First-principles data

- TaW$_4$ (C2/m): PBEsol lattice constant a 13.08 Å, lattice constant b 4.485 Å, lattice constant c 2.754 Å, density 19.01 g/cm³, mean distance to the nearest neighbour 2.727 Å, β of the conventional cell 98.03 °
- hexagonal Gd2O3 (P-3m1), -3% uniaxial strain along [11-20]: PBEsol hole mass (harmonic mean over directions) 1.024 m_e, largest spin moment on one atom 6.777 μB, energy relative to the unstrained cell 3.589 meV/atom, uniaxial stress, positive in tension -2.656 GPa
- Lu$_2$CdS$_4$ (Fd-3m), -0.8% isotropic strain within the (001) plane: PBE energy relative to the unstrained cell 0.834 meV/atom, mean in-plane stress, positive in tension -0.615 GPa
- ZrCrCSi (R3m): PET-OMat-S (machine-learned potential) volume 13.6 Å³ per atom
- Sr$_2$TiMnO$_6$ (P4/mmm): PBEsol (remark: not the ground state) largest spin moment on one atom 2.320 μB
- cadmium dichloride, two-dimensional structure, under an in-plane biaxial strain of +1%: PW91 ionization potential 8.13 eV
- HfCoGe2Si2 (R3m), -3% biaxial strain in the (11-20) plane: AM05 volume 15.4 Å³ per atom
- FeNiB2 (Pmc21), +1.5% biaxial strain in the (001) plane: PET-MAD-S 1.6 (machine-learned potential) energy relative to the unstrained cell 5.032 meV/atom, mean in-plane stress, positive in tension 6.771 GPa
- HfTiSe$_2$Te$_2$ (P2/m): MACE-MPA-0 (machine-learned potential) lowest optical phonon at the zone centre (negative if imaginary) 62.10 cm⁻¹
- InAl$_5$N$_6$ (R3): PBE volume 11.4 Å³ per atom
- HfWO4 (Cmmm), -2% uniaxial strain along [001]: r2SCAN longest distance from W to its first shell of neighbours 2.059 Å, mean transverse strain 0.742 %
- SnCuO$_2$ (P4mm): PBE density of states within about 0.2 eV of the Fermi level 0.429 states/eV per atom, mean Fermi velocity 3.312 10⁵ m/s
- CaCO3 (Ama2), at 2.5 GPa: PET-OMat-S (machine-learned potential) volume 12.3 Å³ per atom [lab value: CaCO3 (Ama2) at ambient pressure: volume = 12.51 Å³/atom (293 K, diffraction)]
- Fe2Co2PdNi (P4/mmm): EAM (force field) elastic constant C44 109.4 GPa
- MgAu2SiS4, sheet: r2SCAN electron affinity 3.31 eV
- In4PAs2Sb (R3m): SevenNet-l3i5 (machine-learned potential) elastic constant C44 17.96 GPa